DFT results

With r2SCAN, we obtain for HfPdSb (#189) (biaxially strained by +0.5% in the (0001) plane) a volume of 19.5 Å³/atom.
With PET-MAD-S 1.6 (machine-learned potential), we obtain for Ag<sub>3</sub>Ru<sub>4</sub> (#166) a volume of 15.0 Å³/atom.
With HSE06, we obtain for PoZr (#194) a volume of 25.9 Å³/atom. Experiment gives it a volume of 24.30 Å³/atom (diffraction).
Calculations on In4Al2N3As3 (P3m1) with PET-OMat-S (machine-learned potential) yield a volume of 20.3 Å³/atom.
With vdW-DF2, we obtain for BePb3S4 (P-43m) a volume of 31.0 Å³/atom.
With MACE-MPA-0 (machine-learned potential), we obtain for FePb<sub>2</sub>Rh<sub>4</sub>Zn (#123) a volume of 16.2 Å³/atom.
With SevenNet-0 (machine-learned potential), we obtain for C<sub>2</sub>CuNa (#123) a volume of 18.2 Å³/atom.
With r2SCAN, we obtain for hieratite (F<sub>6</sub>K<sub>2</sub>Si) a volume of 14.2 Å³/atom. When it is measured, the volume is 14.99 Å³/atom (diffraction).
Calculations on Hg<sub>3</sub>Se<sub>2</sub>Sn<sub>3</sub>Te<sub>4</sub> (#8) with rev-vdW-DF2 yield a volume of 28.5 Å³/atom.
Calculations on Br<sub>5</sub>Lu<sub>2</sub> (#11) (-1.5% uniaxial deformation along [010]) with HSE06+D3(BJ) yield a volume of 26.8 Å³/atom.
Calculations on AlC<sub>2</sub>Cr<sub>2</sub>Hf (#194) with r2SCAN yield a volume of 12.3 Å³/atom.
Calculations on Cd<sub>5</sub>Se<sub>3</sub>Te<sub>4</sub>Zn<sub>2</sub> (#160) with r2SCAN yield a volume of 30.5 Å³/atom.
With rev-vdW-DF2, we obtain for LuSe<sub>5</sub> (#63) (at 4.5 gigapascals) a volume of 23.6 Å³/atom.
Calculations on Ge<sub>5</sub>Pb<sub>3</sub> (#160) with MACE-MPA-0 (machine-learned potential) yield a volume of 29.7 Å³/atom.
With r2SCAN+rVV10, we obtain for O<sub>3</sub>PbSn (#148) a volume of 16.3 Å³/atom. As measured, O3PbSn (Fd-3m) has a volume of 15.39 Å³/atom (diffraction).
With SevenNet-l3i5 (machine-learned potential), we obtain for NbNi2Si2 (I4/mmm) a volume of 13.1 Å³/atom.
With PBEsol, we obtain for Sb<sub>5</sub>Se<sub>4</sub> (#87) a volume of 26.2 Å³/atom.
Calculations on CoFe<sub>6</sub>Mn (#123) with PBEsol yield a volume of 10.8 Å³/atom.
With PBEsol+D3, we obtain for CS<sub>14</sub> (#166) (at 0.5 gigapascals) a volume of 22.8 Å³/atom. Experimentally, CS14 (R-3m) at ambient pressure has a volume of 25.30 Å³/atom (diffraction).
With r2SCAN+D3(BJ)+SOC, we obtain for NaPZn (#187) a volume of 20.0 Å³/atom.
With PET-MAD-S 1.6 (machine-learned potential), we obtain for Ga<sub>3</sub>PdSn<sub>2</sub>Zn<sub>3</sub> (#189) (remark: doubtful: it relaxed to a cell whose proportions differ from the given one's by over 8%) a volume of 19.0 Å³/atom.
Calculations on Heusler TiCo2Sn (Fm-3m) (+3% biaxial strain in the (110) plane) with MACE-MPA-0 (machine-learned potential) yield a volume of 14.3 Å³/atom. Measurements on unstrained TiCo2Sn (Fm-3m) find a volume of 13.96 Å³/atom (diffraction).
Calculations on hexagonal La2O3 (P-3m1) with LDA yield a volume of 15.6 Å³/atom. In experiments on La2O3 (Ia-3), the volume is 18.62 Å³/atom (diffraction).
Calculations on BaSe<sub>3</sub>Y<sub>2</sub> (#164) (P-3m1-type ordering) with PBEsol yield a volume of 26.3 Å³/atom.